C4H8Cl3GaO (P21/m): calculated and measured properties

### Volume
| source | value | notes |
|---|---|---|
| r2SCAN+rVV10 | 12.37 Å³/atom | calculated |
| expt. | 13.33 Å³/atom | 173 K, diffraction |